At the r2SCAN+U level, the barium iron oxide Ba3Fe2O6 (space group I4/mmm) shows a volume of 15.7 Å³/atom.
At the PBE level, Mn3C2O6Br2 (space group P-3) shows a volume of 20.5 Å³/atom.
At the PBE level, rhodium diarsenide (space group P21/c) shows a volume of 17.8 Å³/atom.
According to r2SCAN+rVV10, the cesium potassium silver fluoride Cs2KAgF6 (space group I4/mmm) has a volume of 19.3 Å³/atom. Experiment gives Cs2KAgF6 (Fm-3m) a volume of 19.31 Å³/atom (diffraction).